First-principles data

| formula | symmetry | functional | remark | highest mode slope [cm-1/GPa] | highest mode Gruneisen parameter | least Gruneisen parameter of modes from 50 cm-1 | bulk modulus [GPa] | measured |
|---|---|---|---|---|---|---|---|---|
| LaCrO3 | Pnma | r2SCAN+U | - | 6.8 | 1.72 | -3.5 | 185 | bulk modulus 188 GPa (high-pressure neutron powder diffraction at room temperature) |
| tr6-calcium disilicide | - | r2SCAN | - | 8.4 | 1.20 | 0.05 | 65 | - |
| La3AlVS7 | P63 | r2SCAN | - | 8.7 | 1.07 | -0.1 | 58 | - |
| zirconium aluminum carbide (Zr$_{5}$Al$_{3}$C) | P6$_{3}$/mcm | r2SCAN | In frozen waves, with the same functional and other k-points, the mode nearest to the one at 51 cm⁻¹ lies at 23, so that frequency is doubtful | 4.2 | 0.69 | -0.6 | 107 | - |